## orthorhombic magnesium silicon nitride
fully quasi-harmonic phonons in HSE06 (with r²SCAN's k-mesh correction) results
average linear thermal expansion coefficient at 300 K (HSE06, full QHA): 3.7 ×10⁻⁶ K⁻¹
lab value: linear thermal expansion coefficient = 3.82 10⁻⁶/K (polycrystal, 300 K)

## TiNb2C2 (space group C2/c), (131) surface
r²SCAN results
work function φ: 3.93 eV

## Al2 Be1 S4 (space group I-42m, tetragonal)
r²SCAN results
density: 2.36 g/cm³
formation energy ΔEcp relative to the most competing phases: -12 meV/atom
cohesive energy: 4.51 eV/atom

## As2O5 (arsenic pentoxide) (space group P2_12_12_1, orthorhombic)
r²SCAN results
heat of formation: -1.21 eV/atom
lab value: formation enthalpy = -221.1 kcal/mol (298 K)

## Al2 Hf6 Ni1 (space group P-62m, hexagonal)
r²SCAN results
density: 11.22 g/cm³
formation energy ΔEcp relative to the most competing phases: -25 meV/atom
cohesive energy: 5.92 eV/atom
DOS at EF: 0.80 per eV per atom

## As4 Mn3 Rh1 (space group P2/m, monoclinic), (11-1) facet
r²SCAN results
work function φ: 4.78 eV

## Na1 O8 Pd6 Y1 (space group Pm-3, cubic)
r²SCAN results
theoretical bandgap: 0.00 eV

## Se2 Te4 V3 (space group C2/m, monoclinic)
r²SCAN+rVV10 results
remark: the magnetic order is undecided
net spin moment: 0.51 μB per atom